Calculated properties

formula	space group	system	functional	computed bandgap energy [eV]	expt.
(100)-oriented Ti2CN surface	Pmmn	9.0 Å film	optB88-vdW	0.00	-
(001)-oriented rocksalt lutetium bismuthide surface	-	9.3 Å film	DFT-PBE	0.00	bulk LuBi (Fm-3m): band gap = 0 eV (metallic, no gap)
ordered Sn0.5Ge0.5Se	P21/m	atomically thin sheet, 2 layers	GLLB-SC	1.24	-
ordered Zr0.5Ti0.5	P-3m1	-	DFT-PBE	0.00	-
tetragonal GeS2	I-42d	(110) surface, 7.9 Å film	DFT-HSE06	3.00	bulk GeS2 (amorphous, glass): optical gap = 3.2 eV (approximate)
SnPb3S2Se2	-	atomically thin sheet	HSE06@PBE	1.86	-
Al2CS	R3m	(11-20) surface, 10.4 Å film	r²SCAN+D3(BJ)	1.24	-
(100)-oriented ordered In0.5Al0.5N surface	Pna21	5.8 Å film	DFT-PBE	1.22	In0.5Al0.5N (alloy, wurtzite, P63mc): optical gap = 2.56 eV (film, sputtered on sapphire, degenerate n-type 10^20-10^21 cm-3, Burstein-Moss shifted)
KNaIn2Te4	I422	-	PBEsol+D3(BJ)	0.84	-
InGaAl4N6	Cm	-	DFT (LDA)	2.30	-
Li	-	(11-20) film, about 8 Å thick	DFT-PBEsol	0.00	-
Hf2Au	I4/mmm	-	PW91	0.00	-